Within r2SCAN+rVV10, orthorhombic Zn2InNbN4 (space group #31) is found to have an E_f of -0.54 eV per atom. TcSb2 (space group Pnnm) was studied in r2SCAN meta-GGA, where its E_f equals -0.06 eV per atom. Within r2SCAN meta-GGA, triclinic Be2Ga2V6O20·H2O (space group #1) is found to have an E_f of -2.32 eV per atom. Within r2SCAN meta-GGA, monoclinic ErCo3Si2 (space group #12) is found to have an E_f of -0.57 eV per atom. Within r2SCAN+rVV10, SrSnAs2 (space group C2/c) is found to have an E_f of -0.73 eV per atom. tetragonal BaSi2S5 (space group #122) was studied in r2SCAN meta-GGA, where its E_f equals -1.29 eV per atom. Within r2SCAN+rVV10, monoclinic Si2Se3S (space group #5) is found to have an E_f of -0.56 eV per atom. Al3SbP2 (space group P-421m) was studied in r2SCAN+rVV10, where its E_f equals -0.51 eV per atom. In experiments on Zn3N2 (cubic D5_3 type, Ia-3), the formation enthalpy is -22.2 kJ/mol (298 K). hexagonal zinc nitride (space group #186) was studied in r2SCAN meta-GGA, where its E_f equals 0.03 eV per atom. orthorhombic Sc3TaO7 (space group #63) was studied in r2SCAN meta-GGA, where its E_f equals -3.54 eV per atom. tetragonal ZrSiBr2F6 (space group #113) was studied in r2SCAN meta-GGA, where its E_f equals -3.06 eV per atom. Within r2SCAN+rVV10, Sr2Ir3O8 (space group P4132) is found to have an E_f of -1.42 eV per atom. Within r2SCAN meta-GGA, monoclinic CeTh2C6 (space group #15) is found to have an E_f of -0.36 eV per atom. Within r2SCAN+rVV10, orthorhombic CdZnBe2Te4 (space group #31) is found to have an E_f of -0.46 eV per atom. In the lab, TiAl3 (I4/mmm) shows a formation enthalpy of -145.6 kJ/mol (300 K). L12 TiAl3 (space group Pm-3m) was studied in r2SCAN meta-GGA, where its E_f equals -0.41 eV per atom. Within HSE06 hybrid DFT, Ti3GeO8 (space group C2/m) is found to have an E_f of -2.81 eV per atom. NbPtAl (space group Cmcm) was studied in r2SCAN meta-GGA, where its E_f equals -0.82 eV per atom. rhombohedral Li6AcSb3 (space group #166) was studied in r2SCAN+rVV10, where its E_f equals -0.90 eV per atom. Within HSE06 hybrid DFT, hexagonal boron monoselenide (space group #194) is found to have an E_f of -0.21 eV per atom. Within r2SCAN meta-GGA, tetragonal W4Mo (space group #139) is found to have an E_f of 0.00 eV per atom. Within r2SCAN meta-GGA, Ti6Al4N3 (space group R-3m) is found to have an E_f of -1.17 eV per atom. Within HSEsol, rhombohedral NaAcMg4Zn12N12 (space group #146) is found to have an E_f of -0.27 eV per atom. rhombohedral ScZr3C3N (space group #160) was studied in r2SCAN meta-GGA, where its E_f equals -1.23 eV per atom. Lu4Ni3Si3I (space group Pmm2) was studied in r2SCAN meta-GGA, where its E_f equals -0.78 eV per atom. Within DFT (PBEsol), orthorhombic Ni2PtN (space group #63) is found to have an E_f of 0.21 eV per atom. Within r2SCAN+rVV10, rhombohedral CsDySe2 (space group #166) is found to have an E_f of -2.04 eV per atom. As measured, MoSe2 (P63/mmc) has a formation enthalpy of -234.2 kJ/mol (powder, 298.15 K, fluorine-combustion calorimetry). MoSe2 (space group R3m) was studied in HSE06+D3, where its E_f equals -0.76 eV per atom. Within r2SCAN+rVV10, tetragonal Lu3Pd4 (space group #139) is found to have an E_f of -0.92 eV per atom. Ra3Si2Te2 (space group P2/c) was studied in r2SCANh, where its E_f equals -1.24 eV per atom. Within r2SCAN meta-GGA, trigonal VCrSnSb (space group #156) is found to have an E_f of 0.03 eV per atom. Within r2SCAN meta-GGA, monoclinic Co5NiPt2 (space group #10) is found to have an E_f of -0.06 eV per atom. monoclinic LuWN3 (space group #15) (no spin) was studied in r2SCAN meta-GGA, where its E_f equals -1.16 eV per atom.